Simulation summary

Formula & Space group & System & Theory & Remark & Result & lab value \\
\hline
cubic antiperovskite K3BrO & - & - & LDA & - & electron effective mass 0.32 m_e & - \\
B1 lanthanum monoselenide & - & - & LDA & - & density of states within about 0.2 eV of the Fermi energy 0.592 states/eV per atom; mean magnitude of the group velocity on the Fermi surface 6.856 10⁵ m/s & - \\
cubic lead magnesium tungstate & - & - & TASK & - & calculated lowest direct band-gap energy E_dir 3.492 eV & - \\
chalcopyrite NaPN2 & I-42d, no. 122 & under biaxial strain of +1.5% in the (001) plane & PBEsol & - & ε⊥ (normal to the (001) plane) -1.777 % & - \\
ordered Al0.5Ga0.5P & P-4m2, no. 115 & - & MS2 & - & V/N 20.6 A^3/atom & - \\
WPtGe2 & Fm-3m & - & PET-MAD-S 1.6 (machine-learned potential) & - & E_f 0.21 eV/atom & - \\
strontium (Sr) & Fm-3m, no. 225 & - & PBE & - & calculated band-gap energy 0.00 eV & band gap 0 eV (a metal, no gap) \\
LaYCu2O4 & P2/m, no. 10 & - & LDA & - & V/N 16.0 A^3/atom & - \\
fluorite-type PtSn2 & Fm-3m, no. 225 & - & PBEsol & doubtful & EPC constant λ 0.340 & - \\
TiNbC2 & P4/mmm & 1 + 1 superlattice & r2SCAN & - & calculated band-gap energy 0.00 eV & - \\
VZr2N3 & I4/mmm, no. 139 & same cell size and shape as HfZr2N3 & PBEsol & - & density of states within about 0.2 eV of the Fermi energy 0.558 states/eV per atom; spin polarization ratio near the Fermi energy 36.82 %; maximum local spin moment 1.336 μB & - \\
C15 CaPt2 & Fd-3m & - & r2SCAN & - & bulk resistivity at room temperature 26.5 uOhm cm & - \\